Calculated properties

| formula | space group | system | theory | remark | result | experiment |
|---|---|---|---|---|---|---|
| monoclinic CrCo2Ni2 | C2/m | - | r2SCAN+rVV10 | - | total magnetic moment per atom 1.31 μB/atom | - |
| hexagonal ordered Mo0.75W0.25N | P-6m2 | uniaxial strain ε = +0.8% along [11-20] | PET-OMat-S (machine-learned potential) | - | min. optical phonon freq. at Γ (imag. as negative) 128.9 cm⁻¹ | - |
| InSbF6 | C2/m | +0.75% shear strain between [100] and [010] | HSE06 | doubtful: the cell may not be fully relaxed | calculated VBM–CBM gap 4.31 eV | - |
| orthorhombic TaPt2 | Cmcm | - | PBEsol | - | volume per atom 15.9 Å³ per atom | volume 15.90 Å³/atom (diffraction) |
| trigonal MgZn2F6 | P-31m | pressure: 8 GPa | r2SCAN | - | calculated VBM–CBM gap 5.52 eV | - |
| rhombohedral CaIrGaSi | R3m | fixed CaIrGaAl cell | r2SCAN | - | mean density of states in a window of roughly ±0.2 eV centred on E_F 0.429 states/eV per atom; mean magnitude of the group velocity on the Fermi surface 6.557 10⁵ m/s; direction-averaged Drude plasma frequency 5.071 eV; in-plane Drude plasma frequency 5.503 eV; intraband plasma frequency ω_p (E ∥ c) 4.072 eV; bulk resistivity × MFP, directional mean 13.72 10⁻¹⁶ Ω m² | - |
| tetragonal CaAlSb | I4/mmm | - | MS-PBEl | - | volume per atom 26.0 Å³ per atom | - |
| cubic Ba2TiSnO6 | Fm-3m | pressure: 1.5 GPa | PBEsol | - | volume per atom 13.1 Å³ per atom | - |
| tetragonal Bi2SnTe | I-42d | - | TPSS | - | mean density of states in a window of roughly ±0.2 eV centred on E_F 0.594 states/eV per atom | - |
| orthorhombic TaSi | Pnma | ε = +1% along [001], all other strain components zero | r2SCAN+SOC | - | mean density of states in a window of roughly ±0.2 eV centred on E_F 0.472 states/eV per atom; strain energy per atom 2.048 meV atom⁻¹; σ (uniaxial, tension positive) 4.249 GPa | - |
| monoclinic Hg3BiClI2 | Pm | - | LMBJ | doubtful: the gap is so narrow that the bands may be crossed or inverted | calculated E_g^dir 0.020 eV | - |
| YLuCuO2 | I4mm | - | PBEsol | - | min. optical phonon freq. at Γ (imag. as negative) 66.80 cm⁻¹ | - |